cubic SrTiO3 (space group Pm-3m) | DFT-HSE06 | theoretical E_gap 3.34 eV [expt.: band gap 3.1 eV (powder, diffuse reflectance)]